[DFT-LDA] In5AlSb6 (Pm): lattice constant a = 7.817 Å, lattice constant b = 4.549 Å, lattice constant c = 11.09 Å
[HSE06@PBE] (100)-oriented orthorhombic ordered Na0.5Li0.5AlSe2 surface (#20), t_film = 9.1 Å: computed smallest direct gap = 2.119 eV
[MS2] tetragonal Sn2CuCoAu4 (#107): volume = 17.0 Å³ per atom
[DFT (PBE)] rock-salt tantalum carbide, substitutional N impurity at the C site, 1 out of 16: lattice constant a = 4.476 Å, mean distance from the doped site to its 6 nearest neighbours = 2.305 Å, change in volume per atom = -0.135 %
[PET-OMat-S (machine-learned potential)] rhombohedral In4AuPt (#166), neutral vacant Au site, relative to the pure elements, supercell of 24 atoms: formation energy = 1.37 eV
[DFT (PBEsol)] triclinic In7P5As2 (#1), neutral vacant P site (site 3 of 3), periodic cell with 28 atoms: mean outward shift of the defect site's first shell of neighbours = -0.303 Å, largest shift of a host atom = 0.437 Å
[SevenNet-0 (machine-learned potential)] Ta6AuSb (Pm-3) (remark: doubtful: the cell is unstable against strain in DFT): shear modulus (Hill average) = 62.51 GPa, Young's modulus (Hill average) = 171.2 GPa, Poisson's ratio (Hill average) = 0.369, longitudinal speed of sound in a polycrystal = 4.371 km/s, transverse speed of sound in a polycrystal = 1.992 km/s, elastic Debye temperature = 252.7 K
[PBE+D3(BJ)] In4Se3S (P3m1), Zn substituting for In (site 4 of 4), 1 in 16 (remark: doubtful: the moment doesn't fit the electron count, so bands are partly filled on this k-mesh): net spin moment of the cell = 0.556 μB, largest spin moment on one atom = 0.030 μB
[PBE0@PBE] (001)-oriented B1 silver chloride surface, t_film = 10.9 Å: computed band gap = 3.36 eV [measured: bulk AgCl (Fm-3m): band gap = 3.0 eV]
[DFT (r2SCAN)] (10-10)-oriented hexagonal GaGdMg surface (#189), t_film = 18.8 Å: largest spin moment on one atom = 7.286 μB
[WC] Al2GeSiO7 (Cm), (010) surface, 3.9 Å film (remark: doubtful: it includes the strain energy of another functional's geometry): surface energy = 2.17 J/m²
[PET-OMat-S (machine-learned potential)] orthorhombic Ti3TaSi4 (#47), substitutional Ag impurity at the Ti site (site 1 of 3), 1 out of 12: substitution energy = 2.34 eV
[PBE+D3(BJ)] trigonal vanadium disulfide (#164): volume = 16.0 Å³ per atom
[RPBE] (010)-oriented orthorhombic LiBC5 surface (#38), t_film = 3.8 Å (remark: doubtful: it includes the strain energy of another functional's geometry): surface energy = 3.32 J/m²
[DFT (r2SCAN)] tetragonal ordered BaZr0.5Ti0.5O3 (#99): computed band gap = 2.82 eV [measured: BaZr0.5Ti0.5O3 (alloy, Pm-3m): band gap = 3.3 eV (diffuse reflectance)]
[DFT (PBEsol)] tetragonal GeSi5 (#119): computed widest gap near the Fermi level = 0.450 eV, computed gap between filled and empty levels = 0.450 eV
[revPBE] (001)-oriented body-centered cubic gold surface, t_film = 11.6 Å: density of states within about 0.2 eV of the Fermi level = 0.281 states/eV per atom
[DFT (PBEsol)] PbP6 (P-1) (remark: doubtful): volume = 19.2 Å³ per atom
[DFT (PBEsol)] Si5C (I-4m2), Co substituting for Si (site 2 of 3), 1 in 45: substitution energy = -0.17 eV
[DFT (PBEsol)] (010)-oriented monoclinic ordered In0.75Al0.25P0.5As0.5 surface (#8), t_film = 8.3 Å: surface energy = 0.64 J/m²
[DFT-LDA] (11-20)-oriented trigonal ordered Sn0.75Ge0.25 surface (#156), H-passivated thin film, t = 6.8 Å: ionization potential = 5.12 eV
[DFT (r2SCAN)] NiAsSe (P213), (001) surface, 8.8 Å film: density of states within about 0.2 eV of the Fermi level = 0.482 states/eV per atom
[DFT (PBEsol)] rhombohedral ordered Mg0.5Zn1.5Sn0.5Si0.5O4 (#160): computed band gap = 1.57 eV
[DFT (PBEsol)] (001)-oriented orthorhombic perovskite magnesium metagermanate surface, t_film = 5.0 Å: ionization potential = 6.21 eV